First-principles data

[mBEEF] Eu2Cu2SiGe [P-6m2, no. 187], fixed Ca2Cu2SiGe cell (remark: doubtful: it relaxed to a cell whose proportions differ from the given one's by over 8%): calculated band gap = 0.00 eV
[DFT (r2SCAN)] La2AsSe [Pmmn, no. 59]: calculated band gap = 0.00 eV
[optPBE-vdW] SnZnSe2 [Pmmn, no. 59]: calculated band gap = 0.00 eV
[hybrid DFT (HSE06)] PbSi7C8 [P-4m2, no. 115]: calculated band gap = 1.45 eV
[hybrid DFT (HSE06)] Li2MgHgF6 [R3, no. 146], uniaxial [0001] strain of +3%: calculated band gap = 5.01 eV
[hybrid DFT (HSE06)] Ca4BiSeSI [I-4m2]: calculated band gap = 1.84 eV
[mBJ] alpha-SnS [Pnma], +2.4% biaxial strain in the (010) plane, other dimensions held: calculated band gap = 1.53 eV; vs expt.: unstrained SnS (orthorhombic layered, Pnma): band gap 1.15 eV (80 K, optical absorption)
[DFT (r2SCAN)] Ga6P3As2Sb [P-4m2, no. 115]: calculated band gap = 1.00 eV
[hybrid DFT (HSE06)] RhIn2 [P4/mmm, no. 123], fixed CoIn2 cell: calculated band gap = 0.00 eV
[hybrid DFT (HSE06)] Ta5Ru [C2/m], +3% uniaxial strain along [010], other dimensions held: calculated band gap = 0.00 eV
[hybrid DFT (HSE06)] BaCaIr2Ge6 [Amm2, no. 38], pressure: 3 GPa: calculated band gap = 0.00 eV
[SCAN+rVV10] TaNi6Ga [P-6m2, no. 187]: calculated band gap = 0.00 eV
[DFT-LDA] CsRbIn2O2 [Cm, no. 8]: calculated band gap = 0.71 eV
[DFT-LDA] Pb2SrS3 [P-3m1, no. 164], fixed Ba2SrS3 cell: calculated band gap = 1.20 eV
[hybrid DFT (HSE06)] KCdPO4 [I-4, no. 82]: calculated band gap = 5.03 eV
[DFT-LDA] WTi4 [C2/m, no. 12], fixed WMo4 cell: calculated band gap = 0.00 eV